Calculated properties

[DFT (r2SCAN)] Cu2HgSiSeTe3 (Cm): volume per atom = 26.6 Å3/atom
[hybrid DFT (HSE06)] LaAlO3 (P21/m): volume per atom = 14.0 Å3/atom [experiment: LaAlO3 (Pm-3m): volume 11.11 Å³/atom (diffraction)]
[r²SCAN+D3(BJ)] C24H20Si (P-421c), -0.5% isotropic strain within the (110) plane: volume per atom = 9.4 Å3/atom [experiment: unstrained C24H20Si (P-421c): volume 10.29 Å³/atom (293 K, diffraction)]
[WC] Zr4NbN5 (R-3m): volume per atom = 11.6 Å3/atom